Calculated properties

Co₂NpGe₂ (I4/mmm) by DFT (LDA) -> V/N 14.8 Å^3/atom
NbHfSrNaO₆ (F-43m) by MACE-MPA-0+D3(BJ) (machine-learned potential) -> V/N 13.4 Å^3/atom
tantalum dioxide (P2₁/c) by DFT-PBEsol -> V/N 11.5 Å^3/atom; vs lab value: TaO2 (I41/a): volume 11.31 Å³/atom (diffraction)
C₇H₃F₂As (P2₁/m), at 2 GPa by rVV10 -> V/N 11.5 Å^3/atom